Simulation summary

PBEsol gives ilmenite-type MnNiO3 (-2% biaxial strain in the (0001) plane) a lowest zone-center optical phonon frequency (negative if imaginary) of 200.6 cm^-1.

M06-2X predicts that GaAlO3 (R3m) (at 0.5 GPa) has a computed band gap Eg of 7.43 eV. As measured, GaAlO3 (alloy, R-3c) has a band gap of 6.45 eV (film, XPS energy-loss onset).

HSE06 predicts that BaCaAu2 (P4/mmm) has a density of states within about 0.2 eV of the Fermi energy of 0.535 states/eV per atom.

SevenNet-0 (machine-learned potential) gives Ti2AgAl8 (P4/mmm) a G_VRH of 18.54 GPa, a Young's modulus (Voigt–Reuss–Hill average) of 51.79 GPa, a single-crystal elastic constant C11 of 125.8 GPa, a single-crystal elastic constant C12 of 78.24 GPa, a single-crystal elastic constant C13 of 76.70 GPa and a single-crystal elastic constant C33 of 79.28 GPa.

r²SCAN+D3(BJ)-ATM+SOC predicts that La3Au3Bi2SbH3 (R3) has a volume per atom of 21.4 Å³/atom.

SevenNet-l3i5 (machine-learned potential) predicts that ordered In0.5Ga0.5Ni (P4/mmm) has a G_VRH of 20.98 GPa, a Young's modulus (Voigt–Reuss–Hill average) of 59.66 GPa, a single-crystal elastic constant C11 of 140.9 GPa, a single-crystal elastic constant C12 of 127.1 GPa, a single-crystal elastic constant C13 of 113.5 GPa and a single-crystal elastic constant C33 of 155.1 GPa.

HISS predicts that Pd5SnSi (P4/mmm) has a computed band gap Eg of 0.00 eV.

HSE06 predicts that In4Al2NSb5 (Pm) has a computed band gap Eg of 0.00 eV.